Calculated properties

- orthorhombic Ge2 Pd1 Ru1 Sr1 (F222): DFT-HSE06 density of states within about 0.4 eV of the Fermi energy 0.260 states/eV per atom
- orthorhombic As1 B1 Ga3 P3 (Amm2), with the lattice vectors of Ga₃BP₃Sb: DFT-PBEsol lowest zone-center optical phonon frequency (negative if imaginary) 82.64 cm-1
- hexagonal B6 V2 Zr1 (P6/mmm), with the lattice vectors of NbV₂B₆: DFT-HSE06 density of states within about 0.2 eV of the Fermi energy 0.264 states/eV per atom
- tetragonal Cd2 Ni3 W1 (P4/mmm): DFT-HSE06 incompressibility 159 GPa
- tetragonal Al1 B2 N2 P1 (I4̄m2), +1.5% [110] uniaxial strain: DFT-r2SCAN elastic strain energy 2.047 meV atom⁻¹, axial stress under uniaxial loading (tensile positive) 4.910 GPa
- tetragonal Au1 In2 (P4/mmm), with the lattice vectors of PdIn₂: AM05 (remark: doubtful) average vF 10.87 10⁵ m/s
- tetragonal Mo2 Sc1 Si2 (P4/mbm): DFT (LDA) calculated electronic band gap 0.00 eV
- YZr2Cu (P4mm): DFT-PBEsol c13 64.18 GPa, c33 111.8 GPa, c44 51.52 GPa, direction-averaged ωp 3.430 eV, ωp (basal plane) 3.711 eV, bulk resistivity × MFP, directional mean 12.87 10⁻¹⁶ Ω m²
- orthorhombic Nb2 Pd1 (Fmmm), (100) plane strained biaxially by +0.5%: DFT-HSE06 atomic volume 16.6 Å³ per atom
- tetragonal F4 La2 O2 Sr1 (I4/mmm): r2SCAN+D3(BJ) average electron effective mass 0.75 mₑ
- monoclinic Hg1 Mg5 O6 (P2/m): DFT-r2SCAN (remark: without LO-TO splitting) highest Γ-point phonon frequency 635 cm-1
- tetragonal Ba1 O3 Zr1 (I4/mcm), (001) plane strained biaxially by +1.5%: DFT-HSE06 calculated lowest direct bandgap 4.678 eV; vs lab value: unstrained Ba1 O3 Zr1 (cubic perovskite, Pm-3m): smallest direct gap = 4.86 eV (UV-visible transmittance)